Compound & Symmetry & Case & expt. & Theory & Remark & Result \\
\hline
MoNi$_9$Ga$_2$ & P4/mmm, #123 & - & - & DFT-PBEsol & - & mean density of states in a window of roughly ±0.4 eV centred on E$_F$ 0.725 states/eV per atom \\
WSi3O8 & C222 & - & - & DFT-PBEsol & - & theoretical density 5.689 g/cm3; mean distance to the closest neighbouring atom 1.805 Å; lattice constant a 5.106 Å; unit-cell parameter b 8.832 Å; length of lattice vector c 5.126 Å; average nearest-neighbor distance around W (CN = 6) 1.976 Å \\
IrNi$_2$(001) surface & I4/mmm, #139 & 5.1 Å film & - & PBEsol+DMFT & - & largest long-lived d-shell local moment in the paramagnetic state 0.298 Bohr magnetons; largest instantaneous d-electron local moment 1.053 Bohr magnetons; quasi-particle mass in units of the bare band mass 1.777 \\
InRhO3 & Pnma & (001) surface, 10.5 Å film & - & hybrid DFT (HSE06) & - & electron affinity χ 3.87 eV \\
MgSc2HfO6 & R3 & neutral Sc interstitial, 40-atom cell, from the pure elements & - & DFT-PBEsol & - & E$_f$ 2.81 eV \\
ScCo4Sn2Ge4 & I-42m & (100) surface, 9.7 Å film & - & r²SCAN+rVV10 & - & workfunction 4.65 eV \\
Ti$_4$SiC$_2$S(11$\bar{2}$0) surface & P$\bar{6}$m2, #187 & 4.6 Å film & - & DFT (r2SCAN) & - & mean distance to the closest neighbouring atom 2.148 Å; slab thickness between the outermost nuclei 4.069 Å; minimum atomic pair distance r$_{min}$ 2.001 Å \\
rock-salt ThN & - & - & - & LDA (VWN) & - & mean density of states in a window of roughly ±0.2 eV centred on E$_F$ 0.495 states/eV per atom; ⟨v$_F$⟩ 6.998 10⁵ m/s \\
MnAl2O4 spinel & Fd-3m & - & bulk modulus = 200 GPa (single crystal, Brillouin scattering) & DFT (r2SCAN) & not the ground state; doubtful: two programs disagree under PBEsol & bulk elastic modulus 203 GPa \\
Ag3ZnAl6 & P-3m1 & - & - & DFT (r2SCAN) & - & mean density of states in a window of roughly ±0.2 eV centred on E$_F$ 0.279 states/eV per atom \\
Bi$_2$CuO$_4$(100) surface & I4/mmm, #139 & 7.8 Å film & - & r²SCAN+SOC & doubtful: it includes the strain energy of another functional's geometry & surface energy σ 0.60 J m⁻² \\
Ti$_2$InN MAX phase & - & - & - & LDA+U & - & mean density of states in a window of roughly ±0.4 eV centred on E$_F$ 0.530 states/eV per atom \\
CaMg$_4$Rh & Pmma, #51 & - & - & rVV10 & - & mean density of states in a window of roughly ±0.4 eV centred on E$_F$ 0.544 states/eV per atom \\
Ti$_3$Ga$_5$ & Pmmm, #47 & neutral missing gallium atom (VGa) (site 4 of 4), 32-atom cell, Ga-rich & - & hybrid DFT (HSE06) & doubtful: it includes the strain energy of another functional's geometry & E$_f$ 1.98 eV \\
Ir$_5$CoAl$_4$ & - & (110)-oriented film, about 8 Å thick, with Cu for the outermost Co & - & DFT-PBEsol & - & mean density of states in a window of roughly ±0.2 eV centred on E$_F$ 0.669 states/eV per atom; spin polarisation near the Fermi level -10.13 %; max. atomic spin moment m$_s$ 1.844 Bohr magnetons \\
BeZnS2 & I-42d & Cu substituting for Zn, 1 in 8 & - & PBEsol+SOC & - & max. atomic spin moment m$_s$ 0.301 Bohr magnetons; magnitude of the largest atomic orbital magnetic moment 0.038 Bohr magnetons \\